First-principles data

At the r²SCAN level, AsNO (No. 145) shows a theoretical E_g (direct) of 3.072 eV.
According to evGW0@r²SCAN, B5N3PAs (Imm2) (at 2 GPa) has a theoretical E_g (direct) of 1.346 eV.
According to revM11, Ba₂LaNbO₆ (No. 87) has a theoretical E_g (direct) of 10.33 eV.
According to HSE06, LiYSe₂ (No. 123) (same cell size and shape as LiYS₂) has a theoretical E_g (direct) of 0.713 eV.
According to SCAN, SiC (No. 136) (-0.8% equibiaxial strain in (001)) has a theoretical E_g (direct) of 3.096 eV. In experiments on unstrained SiC (3C, F-43m), the smallest direct gap is 6.0 eV (298 K).
According to HSEsol, Mg2HgZn2S5 (R3m) has a theoretical E_g (direct) of 2.008 eV.
According to N12-SX, ZnV2O6 (C2) (+3.6% shear strain between [010] and [001]) has a theoretical E_g (direct) of 4.128 eV. In the lab, unstrained ZnV2O6 (C2/m) shows a smallest direct gap of 2.6 eV (powder, diffuse reflectance).
According to r²SCAN, MgZnC4N4S4 (I-4) has a theoretical E_g (direct) of 4.570 eV.
At the r²SCAN level, YCdInO₄ (No. 160) shows a theoretical E_g (direct) of 1.446 eV.
At the HSE06+D3(BJ) level, AgAuS (No. 11) (+1% equibiaxial strain in (100)) shows a theoretical E_g (direct) of 0.535 eV, a strain energy E_s of 0.603 meV/atom and a mean in-plane normal stress in the tension-positive convention of 0.504 GPa.
According to HSE12, CsNa₄CuO₂Se (No. 123) has a theoretical E_g (direct) of 2.493 eV, a hole effective mass (harmonic mean over directions) of 0.608 m₀, a Hill shear modulus of 13.16 GPa, a VRH-averaged elastic modulus E of 34.80 GPa, a C11 of 46.83 GPa and a C12 of 31.55 GPa.
At the DD-r²SCANH level, half-Heusler NbIrSn (ε_biax = +1.6% in the (001) plane, all other strains zero) shows a theoretical E_g (direct) of 1.504 eV.
At the HSE06 level, Cd₃Mg₃S₄Te₂ (No. 156) shows a theoretical E_g (direct) of 1.518 eV and a hole effective mass (harmonic mean over directions) of 0.489 m₀.
According to HSE06, BaS₂ (No. 71) (+1.2% equibiaxial strain in (010)) has a theoretical E_g (direct) of 2.491 eV, a strain energy E_s of 1.425 meV/atom and a mean in-plane normal stress in the tension-positive convention of 0.682 GPa.
According to HSE06, RbKAlF₅ (No. 47) has a theoretical E_g (direct) of 8.493 eV.
At the r²SCAN level, ordered Sr₀.₅Ca₀.₅O (No. 123) shows a theoretical E_g (direct) of 3.830 eV.